GaFe3 [Pm-3n] | PBEsol | D(E) averaged from about 0.4 eV below to about 0.4 eV above EF 0.735 states/eV per atom | spin polarization near EF -5.18 % | maximum atom-resolved spin moment 2.223 μ_B [experiment: GaFe3 (Fm-3m): ordered moment = 1.7 μB (for Fe)]
Cu2PdPt, slab cut parallel to the (110) plane, slab thickness of about 8 Å | PBEsol | lattice parameter a 4.199 angstrom | b lattice parameter 5.938 angstrom | mean nearest-neighbor separation 2.548 angstrom | out-of-plane distance between the outermost atoms 6.404 angstrom
SnPb2Li4GeS4Se4 [P2] | PET-OMat-S (machine-learned potential) | volume 23.8 Å^3/atom
Ga2Cu3Ca2 [C2/m], Li at the Ga position, 1 out of 8 | HSE06 | D(E) averaged from about 0.4 eV below to about 0.4 eV above EF 0.354 states/eV per atom